Computed values

ordered K0.2Na0.8Br (space group #166), on the lattice of KNa4Cl5; hybrid DFT (HSE06); computed Eg (direct) 5.859 eV
ordered Ba1.5Sr0.5TeBr2 (space group #6); HSE06+D3(BJ); formation energy -2.37 eV atom⁻¹
Al4PBiSb2 (space group #115); r²SCAN-L; reciprocal of the direction-averaged inverse hole effective mass 0.186 mₑ
LaY3P4 (space group #221); DFT-PBEsol; bulk modulus 86 GPa
orthorhombic BeSiN2 (space group Pna21); hybrid DFT (HSE06); computed Eg (direct) 6.663 eV
AuAsSe (space group #8); rVV10; N(E) within ~0.2 eV of EF 0.317 states/eV per atom
Cr4PtGaS8 (space group #216); hybrid DFT (HSE06); formation energy -0.87 eV atom⁻¹
ordered YInSe0.5S2.5 (space group #8); DFT (LDA) (remark: doubtful: it includes the strain energy of another functional's geometry); energy relative to the composition-weighted average of YInSe3 and YInS3 in their P3m1 forms 16.23 meV/atom
Rb2HOBr (space group #11), +1% uniaxial strain along [001]; DFT (r2SCAN); cell parameter a 6.959 Å; unit cell dimension b 4.453 Å; length of lattice vector c 9.016 Å; theoretical density 3.357 g/cm³; average distance from each atom to its closest neighbor 2.141 Å; minimum first-shell distance around Br 3.174 Å [measured: Rb2HOBr (P21/m): a = 6.918, b = 4.483, c = 8.85 Å (single crystal, single-crystal X-ray diffraction, on the paper's own axes)]
HfPtSi (space group #216); DFT (r2SCAN); formation energy -1.13 eV atom⁻¹
ZrAuIn (space group #186); DFT-PBEsol; bulk modulus 113 GPa
ordered MgS0.6Se0.4 (space group #8), -2.4% biaxial strain in the (001) plane; PET-OMAD-S (machine-learned potential); total energy per atom referenced to zero strain 5.095 meV/atom; average in-plane stress (σxx + σyy)/2 (tensile > 0) -1.436 GPa